Simulation summary

| Formula | Space group | System | Theory | Remark | Result | experimental value |
|---|---|---|---|---|---|---|
| monoclinic ordered W0.75Mo0.25SeTe | Cm, no. 8 | - | MACE-MPA-0+D3(BJ) (machine-learned potential) | - | lowest Γ-point phonon frequency excluding acoustic modes (imaginary reported as negative) 17.58 1/cm | - |
| hexagonal Hg2U | P6/mmm, no. 191 | +3.6% biaxial strain in the (0001) plane | hybrid DFT (HSE06) | - | lowest Γ-point phonon frequency excluding acoustic modes (imaginary reported as negative) 48.41 1/cm | - |
| cubic GaLiNiPt | F-43m, no. 216 | - | PET-OMat-S (machine-learned potential) | - | lowest Γ-point phonon frequency excluding acoustic modes (imaginary reported as negative) 142.9 1/cm | - |
| Ca2Pd2InSn3 | Cm | - | PET-OMat-S (machine-learned potential) | - | lowest Γ-point phonon frequency excluding acoustic modes (imaginary reported as negative) 59.62 1/cm | - |
| tetragonal CoCuNi2Pt4 | P4mm, no. 99 | - | PET-OMat-S (machine-learned potential) | - | lowest Γ-point phonon frequency excluding acoustic modes (imaginary reported as negative) 49.20 1/cm | - |
| trigonal AlBiInP | P3m1, no. 156 | - | DFT (PBEsol) | - | lowest Γ-point phonon frequency excluding acoustic modes (imaginary reported as negative) 34.73 1/cm | - |
| trigonal F6IrNaRb | P312, no. 149 | - | SevenNet-0 (machine-learned potential) | - | lowest Γ-point phonon frequency excluding acoustic modes (imaginary reported as negative) 39.27 1/cm | - |
| CrInO4 | P-3m1 | - | PET-OMat-S (machine-learned potential) | - | lowest Γ-point phonon frequency excluding acoustic modes (imaginary reported as negative) -45.14 1/cm | - |
| orthorhombic N4Nb2TaV | Pmm2, no. 25 | +3% biaxial strain in the (001) plane | DFT (r2SCAN) | - | lowest Γ-point phonon frequency excluding acoustic modes (imaginary reported as negative) 164.0 1/cm | - |
| tetragonal Cr3Nb5 | P4/mmm, no. 123 | - | PET-OMat-S (machine-learned potential) | - | lowest Γ-point phonon frequency excluding acoustic modes (imaginary reported as negative) 36.64 1/cm | - |
| monoclinic C12H32N2S9 | C2, no. 5 | - | r2SCAN+D3(BJ) | - | lowest Γ-point phonon frequency excluding acoustic modes (imaginary reported as negative) -53.88 1/cm; relative permittivity εr (electronic contribution, averaged over directions) 2.923; orientationally averaged refractive index in the long-wavelength limit 1.710 | - |
| tetragonal AuPd12Sn3 | P4/mmm, no. 123 | - | MACE-MPA-0 (machine-learned potential) | - | lowest Γ-point phonon frequency excluding acoustic modes (imaginary reported as negative) 46.12 1/cm | - |
| cubic In2Rh | Fm-3m, no. 225 | - | PET-MAD-S 1.6 (machine-learned potential) | - | lowest Γ-point phonon frequency excluding acoustic modes (imaginary reported as negative) 143.7 1/cm | - |
| trigonal Ca6I6O2S | P-31m, no. 162 | - | SevenNet-l3i5+D3(BJ) (machine-learned potential) | - | lowest Γ-point phonon frequency excluding acoustic modes (imaginary reported as negative) 26.09 1/cm | - |
| Nb2Ag | I4/mmm | - | MACE-MPA-0 (machine-learned potential) | - | lowest Γ-point phonon frequency excluding acoustic modes (imaginary reported as negative) 90.34 1/cm | - |
| tetragonal RuTi4Zn | P4/mmm, no. 123 | - | MACE-MPA-0 (machine-learned potential) | - | lowest Γ-point phonon frequency excluding acoustic modes (imaginary reported as negative) 103.3 1/cm | - |
| tetragonal AlPt4Ti5 | P4/mmm, no. 123 | - | MACE-MPA-0 (machine-learned potential) | - | lowest Γ-point phonon frequency excluding acoustic modes (imaginary reported as negative) 50.74 1/cm | - |
| CuTlSe2 | P-4m2 | - | BEEF-vdW | - | lowest Γ-point phonon frequency excluding acoustic modes (imaginary reported as negative) 39.22 1/cm | - |
| orthorhombic C14H9I | Pnma, no. 62 | at 1.5 GPa | rVV10 | - | lowest Γ-point phonon frequency excluding acoustic modes (imaginary reported as negative) 21.99 1/cm | - |
| wolframite-type magnesium wolframate | P2/c, no. 13 | +1.5% uniaxial strain along [100] | DFT (PBEsol) | - | lowest Γ-point phonon frequency excluding acoustic modes (imaginary reported as negative) 99.47 1/cm; relative permittivity εr (electronic contribution, averaged over directions) 4.411; orientationally averaged refractive index in the long-wavelength limit 2.100 | unstrained MgWO4 (P2/c): refractive index 2.167 (at 1064 nm, greatest principal value, prisms) |
| LaAuPb | P63mc | - | DFT (PBEsol) | - | lowest Γ-point phonon frequency excluding acoustic modes (imaginary reported as negative) 55.66 1/cm | - |
| cubic CoGaOsZr | F-43m, no. 216 | - | optPBE-vdW | - | lowest Γ-point phonon frequency excluding acoustic modes (imaginary reported as negative) 168.2 1/cm | - |
| orthorhombic InLu2Si2 | Immm, no. 71 | - | DFT (PBEsol) | - | lowest Γ-point phonon frequency excluding acoustic modes (imaginary reported as negative) 81.57 1/cm | - |
| trigonal Al2CrGe2Nb3 | P3m1, no. 156 | - | DFT (PBEsol) | not the ground state | lowest Γ-point phonon frequency excluding acoustic modes (imaginary reported as negative) 33.51 1/cm | - |